Simulation summary

Q: What does DFT-r2SCAN give for CMnMo [No. 14]?
A: The formation energy is -0.10 eV/atom.

Task: estimate the DFT-r2SCAN result for distrontium silicide [No. 12] (no spin).
Answer: formation energy -0.31 eV/atom
Experimentally, Sr2Si (Pnma) has a formation enthalpy of -119.1 kJ/mol (powder, 298 K, Knudsen effusion mass spectrometry and weight loss).

Task: estimate the r²SCAN+rVV10 result for Bi3Ni3Ti2 [No. 8].
Answer: volume 19.9 Å³/atom

Task: estimate the r²SCAN+rVV10 result for Mg3P2Se2Sn [No. 26].
Answer: formation energy -0.92 eV/atom

Task: estimate the DFT-r2SCAN result for K14AgBiO4(PO4)4 [P1].
Answer: formation energy -2.10 eV/atom

Task: estimate the DFT-HSE06 result for Ba11Ir3O22 [No. 20].
Answer: calculated least direct gap 2.13 eV

Task: estimate the DFT-r2SCAN result for CuGaO3 [No. 73].
Answer: formation energy -1.26 eV/atom

Task: estimate the r²SCAN+rVV10 result for N4P2SSi [No. 9].
Answer: formation energy -0.51 eV/atom

Task: estimate the DFT-HSE06 result for vanadium(IV) oxide(B) [No. 12] (remark: the magnetic order is undecided).
Answer: largest atomic moment 0.80 μB, magnetisation 0.00 T and lead of parallel spins over the best other order -1 meV per magnetic atom

Task: estimate the DFT-r2SCAN result for rutile-type iron dioxide.
Answer: formation energy -1.42 eV/atom

Q: What does r²SCAN+rVV10 give for In2WO6 [Pbcn] (no spin)?
A: The formation energy is -2.11 eV/atom.

Q: What does DFT-r2SCAN give for dithulium trisulfide [No. 12]?
A: The bulk modulus is 68 GPa.